crystal, symmetry, system, functional, remark, computed band gap [eV], lab value
Ga2AlP2As, P3m1, +3.6% biaxial strain in the (0001) plane, DSH, -, 1.69, -
SiSrZn, P63/mmc, on the lattice of BaZnSi, HSE06 hybrid DFT, -, 0.00, -
AuTiZr2, P42/mmc, -, WC, -, 0.00, -
RhScTi, P4/nmm, -, DFT (PBEsol), -, 0.00, -
In5NP4, R3m, -, HSE06 hybrid DFT, -, 0.00, -
ordered AlAs0.5Sb0.5, P-4m2, -0.5% uniaxial strain along [110], GAM, -, 0.76, -
Co3FeMn4, Im-3m, -, HSE06 hybrid DFT, -, 0.00, -
LaLiSTe, R-3m, -, DFT-LDA, -, 1.99, -
L12 TiCo3, Pm-3m, -, AM05+SOC, -, 0.00, -
CdN2Si, I-42d, -1.2% biaxial strain in the (001) plane, DFT-LDA, -, 1.99, -
ordered MgS0.5Te0.5, P3m1, at 1 GPa, HSE06 hybrid DFT, -, 2.41, -
Mg2O4Zr, Pbam, on the lattice of Mg2TiO4, DFT (PBEsol), -, 3.67, -
In2MgO6Ti, R3, -, HSE06 hybrid DFT, -, 4.40, -
Pt2S6SeSn2Te, Cm, -, OFR2, -, 0.32, -
InGa4AsSb4, R3m, -, DFT (PBEsol), -, 0.00, -
HfZrSnS6, R3, -, r²SCAN+D3(BJ), -, 0.79, -
As4Cd2SiSn, I-4, -, r2SCAN meta-GGA, -, 0.51, -
AgInLa6Zn4, I4/mmm, -1.2% uniaxial strain along [001], HSE06 hybrid DFT, -, 0.00, -
ordered Sc0.75In0.25N, Pm-3m, at 3 GPa, WC+SOC, -, 0.37, -
Mg5O6Zn, P-3m1, -, HSE06 hybrid DFT, -, 5.36, -
O2RbSc, P63/mmc, -, HSE06 hybrid DFT, -, 5.04, -
cesium triiodide, R-3m, -, HISS, -, 3.03, CsI3 (Pnma): band gap = 1.79 eV (single crystal)
InAl2P2As, I-4m2, -, HSE06 hybrid DFT, -, 2.20, -
beryllium oxide, P42/mnm, -2% biaxial strain in the (110) plane, CAM-B3LYP, -, 12.84, "unstrained BeO (wurtzite, P63mc): band gap = 10.5 eV (approximate value)"
K4NiSe4Zn, C2/m, -, TASK, -, 0.87, -
Co2Ga3Ru, P4/mmm, -, AM05, -, 0.00, -
CdCl6RhTl, P312, -, HSE06 hybrid DFT, -, 3.28, -
MgNa2SnTe4, I-4, -, HISS+SOC, doubtful: it relaxed to a cell whose proportions differ from the given one's by over 8%, 2.32, -
BeSSeTeZn2, C2, -, DD-PBE0, -, 2.63, -
Ag3SbTe3, R3c, -, HISS+SOC, -, 1.32, -
AcCsSe2, R-3m, -, HSE06 hybrid DFT, -, 3.21, -
AlAs3Ga4N2, R3m, "+1% biaxial strain in the (0001) plane, other dimensions held", DFT-LDA, -, 0.00, -